Computed values

* chalcopyrite As2GeZn (I-42d): DFT (PBE) (remark: without LO-TO splitting) highest zone-center phonon frequency 256 cm-1; vs experiment: highest zone-centre phonon = 276 cm⁻¹ (room-temperature micro-Raman)
* Cl6NiRu, isolated sheet, -1% biaxial strain in its plane: DFT (PBEsol) (remark: without LO-TO splitting) highest zone-center phonon frequency 334 cm-1
* CdHgS2 (P3m1), -0.75% biaxial strain in the (0001) plane: Stillinger-Weber (force field) (remark: without LO-TO splitting) highest zone-center phonon frequency 374 cm-1
* BN5Sc3Y (R3m): DFT (PBE) (remark: without LO-TO splitting) highest zone-center phonon frequency 691 cm-1
* Li2NiZrO4 (C2/m): rigid-ion Morse (force field) (remark: without LO-TO splitting) highest zone-center phonon frequency 786 cm-1
* Ge9Si (I-4m2): Tersoff (force field) (remark: without LO-TO splitting) highest zone-center phonon frequency 432 cm-1
* Al2Ga3InN6 (Cm): PET-OMAD-S+D3(BJ) (machine-learned potential) (remark: without LO-TO splitting) highest zone-center phonon frequency 731 cm-1
* WMoSe4, sheet, +2.4% uniaxial strain along a shortest lattice vector: GFN1-xTB (tight binding) (remark: without LO-TO splitting) highest zone-center phonon frequency 305 cm-1